How well do first-principles methods describe CrSiTe3 (R-3)?

### Net moment
| source | value | notes |
|---|---|---|
| r2SCAN+rVV10 | 0.6 μB/atom | calculated |
| PBE0 | 0.6 μB/atom | calculated |
| DFT (PBE) | 0.6 μB/atom | calculated |
| rev-vdW-DF2 | 0.6 μB/atom | calculated |
| PBEsol+SOC | 0.602 μB/atom | calculated |
| r2SCAN meta-GGA | 0.6 μB/atom | calculated |
| LDA (VWN) | 0.6 μB/atom | calculated |
| mBJ | 0.6 μB/atom | calculated |
| TASK | 0.6 μB/atom | calculated |
| rSCAN | 0.6 μB/atom | calculated |
| HISS | 0.6 μB/atom | calculated |
| HSEsol | 0.6 μB/atom | calculated |
| DFT-LDA | 0.6 μB/atom | calculated |
| HSE06 hybrid DFT | 0.6 μB/atom | calculated |
| lab | 0.56 μB | saturation moment per atom, single crystal, 2 K, vibrating sample magnetometry |

### Band gap
| source | value | notes |
|---|---|---|
| optPBE-vdW | 0.55 eV | calculated |
| DFT (PBE) | 0.24 eV | calculated |
| PBE0 | 1.51 eV | calculated |
| r2SCANh | 1.04 eV | calculated |
| rVV10 | 0.50 eV | calculated |
| HSE06 hybrid DFT | 0.92 eV | calculated |
| r2SCAN meta-GGA | 0.68 eV | calculated |
| HSE06+D3(BJ) | 0.69 eV | calculated |
| DFT-LDA | 0.37 eV | calculated |
| TASK | 0.51 eV | calculated |
| rSCAN | 0.58 eV | calculated |
| HISS | 1.04 eV | calculated |
| LDA (VWN) | 0.37 eV | calculated |
| mBJ | 0.96 eV | calculated |
| lab | 0.4 eV | layered rhombohedral R-3, single crystal, 300 K, UV-visible absorption |

### Spin-wave stiffness
| source | value | notes |
|---|---|---|
| r2SCAN+rVV10 | 86 meV Å² | calculated |
| lab | 20 meV Å² | spin stiffness, give or take 3, a mean over directions, at low temperatures, from magnetisation by Bloch's law, on single crystals |

### Debye temperature
| source | value | notes |
|---|---|---|
| r2SCAN+rVV10 | 204 K | calculated |
| lab | 254 K | trigonal layered van der Waals, calorimetric, low-temperature heat capacity |

### Curie temperature
| source | value | notes |
|---|---|---|
| r2SCAN+rVV10 fit to orders, Monte Carlo | 66 K | calculated |
| r2SCAN+rVV10 | 98 K | calculated |
| lab | 33 K | - |
| lab | 32 K | - |

### Lattice constant a
| source | value | notes |
|---|---|---|
| rVV10 | 6.896 Å | calculated |
| r2SCAN+rVV10 | 6.814 Å | calculated |
| r2SCAN+D3(BJ) | 6.796 Å | calculated |
| rev-vdW-DF2 | 6.813 Å | calculated |
| PBE+D3(BJ) | 6.743 Å | calculated |
| lab | 6.76 Å | rhombohedral layered, hexagonal setting, X-ray diffraction |
| lab | 6.772 Å | layered rhombohedral, hexagonal setting, powder XRD |
| lab | 6.758 Å | hexagonal |
| lab | 6.747 Å | hexagonal |

### Bulk modulus
| source | value | notes |
|---|---|---|
| r2SCAN meta-GGA | 22 GPa | calculated |
| r2SCAN+rVV10 | 30.7 GPa | calculated |
| lab | 37 GPa | - |

### Direct gap
| source | value | notes |
|---|---|---|
| r2SCAN+rVV10 | 0.96 eV | calculated |
| r2SCAN meta-GGA | 0.99 eV | calculated |
| HSE06 hybrid DFT | 1.28 eV | calculated |
| lab | 1.2 eV | smallest direct gap |

### Density
| source | value | notes |
|---|---|---|
| rVV10 | 5.407 g/cm³ | calculated |
| PBE+D3(BJ) | 5.875 g/cm³ | calculated |
| r2SCAN meta-GGA | 5.22 g/cm³ | calculated |
| r2SCAN+D3(BJ) | 5.545 g/cm³ | calculated |
| rev-vdW-DF2 | 5.621 g/cm³ | calculated |
| r2SCAN+rVV10 | 5.51 g/cm³ | calculated |
| lab | 5.621 g/cm³ | hexagonal, calculated from X-ray cell |

### Lattice thermal conductivity at 300 K
| source | value | notes |
|---|---|---|
| r2SCAN+rVV10 | 11 W/(m K) | calculated |
| lab | 1.15 W/(m K) | thermal conductivity, polycrystal, 95% dense, 295 K, laser flash |